DFT results

HLE17 run on BiGaSO6 (space group P312) finished: electron band mass = 0.78 m_0
DFT (LDA) run on 2H-SnS2, +0.8% uniaxial strain along [11-20] finished: computed energy gap = 1.14 eV; vs expt.: SnS2 (P-3m1): band gap 2.1 eV (n-type)
DFT-HSE06 run on AlAsO4 (space group I-4), +3% biaxial strain in the (001) plane finished: average volume per atom = 17.6 Å³ per atom; vs expt.: unstrained AlAsO4 (P3121): volume 13.63 Å³/atom (293 K, diffraction)
PET-OMat-S (machine-learned potential) run on kesterite AgCuZnSnSe4 finished: average volume per atom = 25.5 Å³ per atom
DFT-PBEsol run on TiTaPd2Si2 (space group Amm2) finished: near-Fermi-level density of states (DOS, window half-width ≈ 0.2 eV) = 0.704 states/eV per atom, VRH shear modulus G = 37.65 GPa, Young's modulus (Voigt–Reuss–Hill average) = 105.2 GPa, Poisson's ratio (Hill) = 0.397, polycrystalline longitudinal elastic wave velocity vl = 4.878 km s⁻¹, transverse wave speed cT in a polycrystalline solid = 2.017 km s⁻¹
HISS run on Pb5SnTe6 (space group C2/m) finished: K0 = 44 GPa
DFT-PBEsol run on Cs2MgH4 (space group I4/mmm), +1.2% biaxial strain in the (100) plane (remark: without LO-TO splitting) finished: ω_max(Γ) = 1012 cm-1
DFT-r2SCAN run on RbZn4P2As (space group P4/mmm) finished: lowest zone-center optical phonon frequency (negative if imaginary) = 45.31 cm-1
DFT-PBEsol run on MnNi5 (space group Cmmm) finished: polycrystalline longitudinal elastic wave velocity vl = 6.221 km s⁻¹, transverse wave speed cT in a polycrystalline solid = 3.419 km s⁻¹, elastic Debye temperature θD = 515.7 K
r2SCAN+D3(BJ)-ATM run on Mg2SnGeN4 (space group Pmn2_1) finished: computed energy gap = 1.94 eV
DFT-HSE06 run on BaCe2Se3 (space group P-3m1) finished: near-Fermi-level density of states (DOS, window half-width ≈ 0.2 eV) = 0.907 states/eV per atom, spin polarization P close to the Fermi level = 69.91 %, largest on-site spin moment = 1.254 Bohr magnetons
HISS+SOC run on Rb5AgC2O6F2 (space group Pm) finished: computed smallest valence-to-conduction band gap at the same k-point = 4.802 eV
M06-SX run on MgGa2Te4 (space group P-42m) finished: computed smallest valence-to-conduction band gap at the same k-point = 1.622 eV
DFT-PBEsol run on Ti3Zn2Ga (space group Cmmm) finished: elastic Debye temperature θD = 392.8 K
DFT-r2SCAN run on NaCuSe (space group Cmcm), at 8 GPa finished: computed smallest valence-to-conduction band gap at the same k-point = 2.157 eV
DFT-r2SCAN run on Tl3In5S4 (space group P3m1) finished: ΔEf = -0.42 eV/atom